We ran MACE-MPA-0+D3(BJ) (machine-learned potential) on β-NaN3 (remark: without LO-TO splitting) and found that its highest phonon wavenumber at q = 0 (without LO–TO splitting) is 2214 cm⁻¹.

When Sr3LaBi2 (Immm) is calculated with r²SCAN, the density of states N(E) averaged over approximately E_F ± 0.4 eV is 0.746 states/eV per atom and the ΔE_mix vs. I4/mmm Sr2Bi and I4/mmm La2Bi is 52.58 meV atom⁻¹.

We ran LDA+SOC on MoW2 (I4/mmm) and found that its density of states N(E) averaged over approximately E_F ± 0.2 eV is 0.504 states/eV per atom and its average band velocity magnitude at E_F is 7.075 10⁵ m/s.

When TiWRuC (P-6m2) (on the lattice of HfWRuC) is calculated with r²SCAN, the density of states N(E) averaged over approximately E_F ± 0.2 eV is 0.552 states/eV per atom.

We ran PET-OMAD-S (machine-learned potential) on TaSi3C4 (P3m1) (remark: without LO-TO splitting) and found that its highest phonon wavenumber at q = 0 (without LO–TO splitting) is 840 cm⁻¹.

We ran PET-OMAD-S (machine-learned potential) on Sc2InYN4 (R-3m) and found that its formation energy is -1.4 eV/atom.

When TiMoC (R3m) is calculated with PBEsol, the formation energy is -0.5 eV/atom.

When zincblende CdS (F-43m) (ε_biax = -1% in the (111) plane) is calculated with PBE0, the computed E_g is 2.9 eV. When unstrained CdS (sphalerite, F-43m) is measured, the band gap is 2.42 eV (298 K).

When InGaAlSb3 (Imm2) is calculated with HSE06@PBE, the computed E_g is 0.9 eV.

When LiGa (Fd-3m) ((001) plane strained biaxially by -3%, remaining dimensions unchanged) is calculated with PBE, the E(ε) − E(0) is 8.457 meV atom⁻¹ and the mean in-plane stress σ_∥ (positive = tensile) is -3.292 GPa.

We ran PBEsol on TiVMoC2 (R3m) and found that its formation energy is -0.5 eV/atom.

When beta-PbF2 is calculated with PBE, the atomic volume is 18 Å3/atom. Experiment gives it a volume of 17.38 Å³/atom (diffraction).